Calculated properties

Hg2SSe (P3m1, No. 156) by DFT-PBEsol => formation energy per atom -0.18 eV/atom
Ta3NbS10 (Pmm2, No. 25) by SevenNet-0 (machine-learned potential) => mean atomic volume 22.7 A^3/atom
PtPd3Si4 (Pm, No. 6), +3.6% (010) biaxial strain by DFT-PBE => mean atomic volume 15.4 A^3/atom
delta′-NbN, -1% (10-10) biaxial strain by revPBE => electronic density of states near the Fermi level (within about 0.2 eV) 0.197 states/eV per atom, Fermi-surface average of vF 4.945 10⁵ m/s
CsNaSn2Cl6 (P4/mmm, No. 123) by DFT-PBEsol => computed smallest direct gap 0.546 eV
Fe2P (Pnma) by DFT-PBEsol => mean atomic volume 10.4 A^3/atom; vs measured: Fe2P (P-62m): volume = 11.46 Å³/atom (diffraction)
SnSi5C4Ge2 (P3m1, No. 156), +1.5% (10-10) biaxial strain by PET-MAD-S 1.6 (machine-learned potential) => strain-induced change in total energy 5.714 meV atom⁻¹, mean in-plane stress σ∥ (positive = tensile) 4.184 GPa
BaSrTi2O6 (I4mm, No. 107), under uniaxial strain of +4.5% in the [100] direction by GLLB-SC => electron band mass 0.78 m0